Calculations on SnBi₂ZrO₆ (R3, No. 146) (+1.5% shear strain between [0001] and [1-100]) with r2SCAN yield a calculated minimum vertical band gap of 2.281 eV.
With EAM (force field), we obtain for TiCu₆Al₆ (Immm, No. 71) a cell volume per atom of 15 Å^3/atom.
With vdW-DF-cx, we obtain for Ca₆SO₂Cl₆ (P3̄1m, No. 162) a formation energy per atom of -2.8 eV per atom.
Calculations on SrTl₂As₂ (R3̄m, No. 166) with SevenNet-l3i5 (machine-learned potential) yield a G_VRH of 10.61 GPa, a Young's modulus (Voigt–Reuss–Hill average) of 28.12 GPa, a C11 of 48.69 GPa, a C12 of 16.95 GPa, a C13 of 16.04 GPa and a C33 of 45.50 GPa.
Calculations on Y₃Ru₂Sn (P4/mmm, No. 123) with r2SCAN yield an incompressibility of 94 GPa.
Calculations on Y₂PdSi (P2₁/m, No. 11) with MACE-MPA-0 (machine-learned potential) yield a cell volume per atom of 23 Å^3/atom.
With r2SCAN, we obtain for Cd₃Zn₃S₂Se₄ (Pm, No. 6) (-0.8% biaxial strain in the (001) plane) a calculated band gap of 1.2 eV.
Calculations on Zr₄PtCu (I422, No. 97) (-2% biaxial strain in the (100) plane) with BEEF-vdW yield a density of electronic states g(E) within roughly 0.2 eV on either side of the Fermi level of 1.127 states/eV per atom, a strain energy of 7.314 meV per atom and a mean in-plane stress (negative in compression) of -2.918 GPa.
With SevenNet-0 (machine-learned potential), we obtain for Mn₃Fe₂Co₂ (R3m, No. 160) a formation energy per atom of 0.0 eV per atom.
With r²SCAN-L, we obtain for BaCa2Pb (Cmcm) a density of electronic states g(E) within roughly 0.2 eV on either side of the Fermi level of 0.423 states/eV per atom.
Calculations on NbSn₂S₃Te₂Se (Cm, No. 8) with LDA (remark: doubtful: it includes the strain energy of another functional's geometry) yield a formation energy per atom of -0.4 eV per atom.
With HSE06+D3, we obtain for elemental nitrogen (N) (P2₁, No. 4) (at 1 GPa) a calculated band gap of 9.2 eV. Experiment gives N2 (Pa-3) an optical gap of 8.5 eV (film, 6 K, VUV absorption).